First-principles data

Q: What does PBEsol give for stannite CuZn₂InS₄?
A: The elastic modulus C44 is 43.89 GPa, the polycrystalline Poisson's ratio ν (Hill average) is 0.327, the longitudinal sound speed in the polycrystalline material is 5.111 km/s, the isotropic aggregate VS is 2.591 km/s and the Debye temperature from elastic constants is 318.5 K.
In experiments on CuZn2InS4 (sphalerite, cation-disordered, F-43m), the Debye temperature is 296 K (ceramic, calorimetric, heat capacity).

Task: estimate the MACE-MPA-0 (machine-learned potential) result for ordered GaAs₀.₃₇₅P₀.₁₂₅Sb₀.₅ in R3̄m.
Answer: elastic modulus C44 39.35 GPa, highest phonon frequency at q = 0 for the cell used in the calculation 175.5 1/cm, ΔE_mix vs. C2/m Ga₂PSb and C2/m Ga₂AsSb 2.877 meV atom⁻¹, polycrystalline Poisson's ratio ν (Hill average) 0.301, longitudinal sound speed in the polycrystalline material 3.669 km/s and isotropic aggregate VS 1.958 km/s

Task: estimate the PBEsol result for ordered Cs₀.₂₅Rb₀.₇₅ScS₂ in R3m.
Answer: elastic modulus C44 25.85 GPa, highest phonon frequency at q = 0 for the cell used in the calculation 325.7 1/cm, ΔE_mix vs. R3m CsScS₂ and R3m RbScS₂ 3.630 meV atom⁻¹, polycrystalline Poisson's ratio ν (Hill average) 0.257, longitudinal sound speed in the polycrystalline material 5.014 km/s and isotropic aggregate VS 2.869 km/s

Task: estimate the rVV10 result for Fe5Ge3 in Im-3m.
Answer: elastic modulus C44 100.5 GPa, highest phonon frequency at q = 0 for the cell used in the calculation 290.5 1/cm, highest spin moment of any atom 2.542 μ_B, magneto-crystalline anisotropy energy per atom (positive values indicate an easy axis) 0.000 meV atom⁻¹, uniaxial magnetocrystalline anisotropy constant Ku (positive for easy axis) 0.000 MJ/m³ and atomic orbital magnetic moment (most magnetic element) -0.001 μ_B
In the lab, Fe5Ge3 (B8_2, P63/mmc) shows an ordered moment of 1.9 μB (for Fe, 0 K, 2d site). In the lab, Fe5Ge3 (hexagonal, P63/mmc) shows a magnetic anisotropy constant of -0.5 MJ/m³ (298 K, K1).

Task: estimate the PET-OMat-S (machine-learned potential) result for Bi1 Ga1 Ge2 in I4̄2d.
Answer: elastic modulus C44 31.78 GPa, polycrystalline Poisson's ratio ν (Hill average) 0.252, longitudinal sound speed in the polycrystalline material 3.471 km/s, isotropic aggregate VS 2.000 km/s and Debye temperature from elastic constants 215.7 K

Q: What does EAM (force field) give for Ag5Cu2 in I4/mmm?
A: The elastic modulus C44 is 51.75 GPa, the polycrystalline Poisson's ratio ν (Hill average) is 0.368, the longitudinal sound speed in the polycrystalline material is 3.926 km/s, the isotropic aggregate VS is 1.791 km/s and the Debye temperature from elastic constants is 239.5 K.

Q: What does PET-OMat-S (machine-learned potential) give for Ca2 Sr1 Zn9 in R3̄m?
A: The elastic modulus C44 is 24.04 GPa, the polycrystalline Poisson's ratio ν (Hill average) is 0.302, the longitudinal sound speed in the polycrystalline material is 3.854 km/s, the isotropic aggregate VS is 2.052 km/s and the Debye temperature from elastic constants is 252.5 K.

Task: estimate the SevenNet-l3i5 (machine-learned potential) result for Ga1 Pd2 Y3 in P4/mmm.
Answer: elastic modulus C44 13.68 GPa, polycrystalline Poisson's ratio ν (Hill average) 0.403, longitudinal sound speed in the polycrystalline material 3.940 km/s, isotropic aggregate VS 1.591 km/s and Debye temperature from elastic constants 190.6 K

Q: What does PET-OMat-S (machine-learned potential) give for Cu5 Ta1 in P4/mmm?
A: The elastic modulus C44 is 93.13 GPa, the polycrystalline Poisson's ratio ν (Hill average) is 0.360, the longitudinal sound speed in the polycrystalline material is 4.417 km/s, the isotropic aggregate VS is 2.067 km/s and the Debye temperature from elastic constants is 294.9 K.

Q: What does PET-MAD-S 1.6 (machine-learned potential) give for Ga1 Pt4 Sc5 in P4/mmm?
A: The elastic modulus C44 is 55.81 GPa, the polycrystalline Poisson's ratio ν (Hill average) is 0.347, the longitudinal sound speed in the polycrystalline material is 4.019 km/s, the isotropic aggregate VS is 1.947 km/s and the Debye temperature from elastic constants is 249.2 K.

Task: estimate the MACE-MPA-0 (machine-learned potential) result for La1 Mg1 Zn1 in P6̄2m.
Answer: elastic modulus C44 34.87 GPa, polycrystalline Poisson's ratio ν (Hill average) 0.278, longitudinal sound speed in the polycrystalline material 3.855 km/s, isotropic aggregate VS 2.139 km/s and Debye temperature from elastic constants 241.0 K

Q: What does PET-MAD-S 1.6 (machine-learned potential) give for Sn1 Ti1 V2 in P4₂/mmc (remark: doubtful: the cell is unstable against strain in DFT)?
A: The elastic modulus C44 is 26.45 GPa and the polycrystalline Poisson's ratio ν (Hill average) is 0.374.

Task: estimate the MACE-MPA-0 (machine-learned potential) result for Al1 Ca1 Pt1 Sr1 in R3m.
Answer: elastic modulus C44 10.78 GPa, polycrystalline Poisson's ratio ν (Hill average) 0.312, longitudinal sound speed in the polycrystalline material 3.033 km/s, isotropic aggregate VS 1.586 km/s and Debye temperature from elastic constants 167.5 K

Task: estimate the SevenNet-0 (machine-learned potential) result for ordered PbSnTe₀.₅S₁.₅ in P4/mmm.
Answer: elastic modulus C44 10.90 GPa, highest phonon frequency at q = 0 for the cell used in the calculation 109.8 1/cm, polycrystalline Poisson's ratio ν (Hill average) 0.320, longitudinal sound speed in the polycrystalline material 3.344 km/s, isotropic aggregate VS 1.720 km/s and Debye temperature from elastic constants 188.4 K

Q: What does MACE-MPA-0 (machine-learned potential) give for ScFeSi in I4/mmm?
A: The elastic modulus C44 is 49.40 GPa, the polycrystalline Poisson's ratio ν (Hill average) is 0.282, the longitudinal sound speed in the polycrystalline material is 6.081 km/s, the isotropic aggregate VS is 3.349 km/s and the Debye temperature from elastic constants is 445.2 K.

Task: estimate the PET-OMAD-S (machine-learned potential) result for Cd1 O6 Sn1 W1 in P4₂nm.
Answer: elastic modulus C44 50.56 GPa, polycrystalline Poisson's ratio ν (Hill average) 0.340, longitudinal sound speed in the polycrystalline material 5.798 km/s, isotropic aggregate VS 2.856 km/s and Debye temperature from elastic constants 412.3 K

Q: What does SevenNet-l3i5 (machine-learned potential) give for Ag1 O2 Tl1 in R3̄m?
A: The elastic modulus C44 is 8.32 GPa and the polycrystalline Poisson's ratio ν (Hill average) is 0.403.

Q: What does MACE-MPA-0 (machine-learned potential) give for Se3 Ti2 in R3̄c?
A: The elastic modulus C44 is 42.00 GPa, the polycrystalline Poisson's ratio ν (Hill average) is 0.297, the longitudinal sound speed in the polycrystalline material is 4.629 km/s, the isotropic aggregate VS is 2.488 km/s and the Debye temperature from elastic constants is 300.1 K.

Q: What does PET-OMat-S (machine-learned potential) give for Ni12 Sb1 Sn3 in P4/mmm?
A: The elastic modulus C44 is 89.28 GPa and the polycrystalline Poisson's ratio ν (Hill average) is 0.304.

Task: estimate the SevenNet-0 (machine-learned potential) result for CsLaTe2 in P63/mmc.
Answer: elastic modulus C44 7.61 GPa and polycrystalline Poisson's ratio ν (Hill average) 0.314

Q: What does rev-vdW-DF2 give for Br1 H3 S1 in R3m?
A: The elastic modulus C44 is 11.45 GPa and the polycrystalline Poisson's ratio ν (Hill average) is 0.271.

Q: What does PET-MAD-S 1.6 (machine-learned potential) give for Hg5Se2Te3 in I-4m2?
A: The elastic modulus C44 is 17.63 GPa, the polycrystalline Poisson's ratio ν (Hill average) is 0.377, the longitudinal sound speed in the polycrystalline material is 2.683 km/s, the isotropic aggregate VS is 1.193 km/s and the Debye temperature from elastic constants is 124.7 K.

Task: estimate the PBE0+SOC result for C1 In2 S1 in P4̄m2.
Answer: elastic modulus C44 47.11 GPa, polycrystalline Poisson's ratio ν (Hill average) 0.301, longitudinal sound speed in the polycrystalline material 5.120 km/s, isotropic aggregate VS 2.730 km/s and Debye temperature from elastic constants 331.4 K

Q: What does HSE06 give for Ag1 Br4 Hg1 Li1 in I4̄?
A: The elastic modulus C44 is 6.58 GPa, the ΔE_mix vs. I4̄ Li₂HgBr₄ and I4̄ Ag₂HgBr₄ is -0.217 meV atom⁻¹, the polycrystalline Poisson's ratio ν (Hill average) is 0.311, the longitudinal sound speed in the polycrystalline material is 1.904 km/s, the isotropic aggregate VS is 0.998 km/s and the Debye temperature from elastic constants is 104.6 K.